{"compound": "CdTiPAs", "space_group": "R3m", "system": "-1% biaxial strain in the (0001) plane", "method": "GGA-PBEsol", "lattice constant a [Å]": 4.155, "lattice constant c [Å]": 19.23, "density [g/cm³]": 4.613, "mean distance to the nearest neighbour [Å]": 2.385, "shortest distance from As to its first shell of neighbours [Å]": 2.504, "longest distance from As to its first shell of neighbours [Å]": 2.702}
{"compound": "1T-hafnium(IV) selenide", "space_group": "P-3m1, trigonal", "system": "biaxially strained by +1.5% in the (0001) plane", "measured": "unstrained HfSe2 (1T, P-3m1): smallest direct gap = 2.02 eV (reflectivity)", "method": "LDA", "remark": "doubtful: the gap is so narrow that the bands may be crossed or inverted", "calculated smallest direct gap [eV]": 1.070}
{"compound": "beta-niobium subnitride", "method": "vdW-DF-C09", "density of states within about 0.2 eV of the Fermi level [states/eV per atom]": 0.385}
{"compound": "PtNi4Si10", "space_group": "R-3m, rhombohedral", "method": "GGA-PBE", "remark": "doubtful: it includes the strain energy of another functional's geometry", "energy of formation [eV/atom]": -0.33}
{"compound": "Ga3AlP3As", "space_group": "Cm", "method": "GGA-PBEsol", "lattice constant a [Å]": 12.90, "lattice constant b [Å]": 3.891, "lattice constant c [Å]": 6.735, "density [g/cm³]": 4.032, "mean distance to the nearest neighbour [Å]": 2.365, "β of the conventional cell [°]": 100.1}
{"compound": "InAl2P2As", "space_group": "P3m1, trigonal", "method": "GGA-PBE", "lowest optical phonon at the zone centre (negative if imaginary) [cm⁻¹]": 54.75}
{"compound": "MoTi3Ge4", "space_group": "R3, rhombohedral", "system": "keeping the MoMn3Ge4 lattice", "method": "GGA-PBEsol", "density of states within about 0.2 eV of the Fermi level [states/eV per atom]": 0.659}
{"compound": "ZrV2N3", "space_group": "Immm, orthorhombic", "method": "MACE-MPA-0 (machine-learned potential)", "volume [Å³/atom]": 10.0}
{"compound": "Sn2S2SeTe", "space_group": "P3m1, trigonal", "method": "GGA-PBE", "density of states within about 0.4 eV of the Fermi level [states/eV per atom]": 0.516}
{"compound": "MgZnSc4O8", "space_group": "F-43m", "method": "GGA-PBE", "hole mass (harmonic mean over directions) [m_e]": 1.095}
{"compound": "CoVSi2", "space_group": "P21", "method": "MACE-MPA-0 (machine-learned potential)", "bulk modulus [GPa]": 190}
{"compound": "WMoS4", "space_group": "P-6m2, hexagonal", "method": "MS2", "remark": "doubtful: it includes the strain energy of another functional's geometry", "energy of formation [eV/atom]": -0.86}
{"compound": "LiBO2", "space_group": "P21/c", "system": "-1.5% uniaxial strain along [001]", "method": "revPBE+D3", "remark": "doubtful", "hole mass (harmonic mean over directions) [m_e]": 2.323}
{"compound": "CoNi4Si10", "space_group": "C2/m, monoclinic", "method": "GGA-PBE", "density of states within about 0.4 eV of the Fermi level [states/eV per atom]": 0.215}
{"compound": "gamma-CuI", "space_group": "F-43m", "measured": "volume = 27.74 Å³/atom (diffraction)", "method": "GFN1-xTB (tight binding)", "volume [Å³/atom]": 29.7}
{"compound": "La2Cl3I3", "space_group": "Amm2, orthorhombic", "system": "+1.5% strain applied along the [100] axis", "method": "r2SCAN+D4", "mean electronic relative permittivity": 4.641}
{"compound": "wurtzite carborundum", "system": "wurtzite starting geometry", "measured": "SiC (phase not stated): bulk modulus = 227 GPa", "method": "GFN1-xTB (tight binding)", "bulk modulus [GPa]": 203}
{"compound": "Mg3Zn2CdS3Se3", "space_group": "P31m, trigonal", "method": "r2SCAN+D4", "remark": "without LO-TO splitting", "top optical phonon [cm-1]": 347}
{"compound": "LaRh2InPb", "space_group": "I4mm, tetragonal", "method": "GGA-PBEsol", "density of states within about 0.2 eV of the Fermi level [states/eV per atom]": 0.587}
{"compound": "ZnCu2", "space_group": "I4/mmm, tetragonal", "system": "biaxially strained by +2% in the (001) plane", "method": "GGA-PBE", "lattice constant a [Å]": 2.997, "lattice constant c [Å]": 8.504, "density [g/cm³]": 8.370, "mean distance to the nearest neighbour [Å]": 2.542, "shortest distance from Zn to its first shell of neighbours [Å]": 2.557, "longest distance from Zn to its first shell of neighbours [Å]": 2.557}
{"compound": "WReTe4", "space_group": "P-6m2", "method": "rev-vdW-DF2", "density [g/cm³]": 9.483, "mean distance to the nearest neighbour [Å]": 2.720, "lattice constant a [Å]": 3.600, "lattice constant c [Å]": 13.74, "mean distance from the W site to its 6 nearest neighbours [Å]": 2.748}
{"compound": "GeTi2O6", "space_group": "C2", "method": "RPBE", "energy of formation [eV/atom]": -2.44}
{"compound": "FePtPdNi", "space_group": "Pmmm, orthorhombic", "system": "biaxially strained by -0.75% in the (010) plane", "method": "GGA-PBEsol", "net moment [μB/atom]": 1.16}
{"compound": "Ga2AlP3", "space_group": "P-3m1", "method": "GGA-PBE", "energy of formation [eV/atom]": -0.11}
{"compound": "ZnV2O6", "space_group": "C2", "system": "+1.5% biaxial strain in the (001) plane", "method": "MACE-MPA-0 (machine-learned potential)", "volume [Å³/atom]": 15.1}
{"compound": "TiSiO4", "space_group": "Cmmm", "method": "GGA-PBEsol", "hole mass (harmonic mean over directions) [m_e]": 1.766, "shear modulus (Hill average) [GPa]": 149.7, "Young's modulus (Hill average) [GPa]": 375.9}
{"compound": "Sc6InN7", "space_group": "R-3m, rhombohedral", "method": "MACE-MPA-0 (machine-learned potential)", "elastic constant C44 [GPa]": 120.3}
{"compound": "TaSn2S6", "space_group": "P-3m1, trigonal", "method": "PBE+D3(BJ)", "volume [Å³/atom]": 21.1}
{"compound": "CuAu-ordered GaInSb2", "space_group": "P-4m2", "system": "at 1.5 GPa", "measured": "Ga0.5In0.5Sb (alloy, F-43m) at ambient pressure: band gap = 0.34 eV", "method": "r2SCAN+rVV10", "calculated band gap [eV]": 0.16}
{"compound": "barium silicide", "space_group": "P6/mmm, hexagonal", "system": "pressurized to 2 GPa", "measured": "BaSi2 (P6/mmm) at ambient pressure: volume = 26.87 Å³/atom (diffraction)", "method": "r2SCAN+D3(BJ)", "volume [Å³/atom]": 24.1}
{"compound": "orthorhombic iron diselenide", "method": "PET-MAD-S 1.6 (machine-learned potential)", "remark": "without LO-TO splitting", "top optical phonon [cm-1]": 299}
{"compound": "AlFeP2S6", "system": "2D form, uniaxial strain of +2.4% parallel to the shortest primitive vector", "method": "GGA-PBEsol", "largest spin moment on one atom [μB]": 2.684, "energy relative to the unstrained cell [meV/atom]": 3.676, "uniaxial stress, positive in tension [N/m]": 1.728}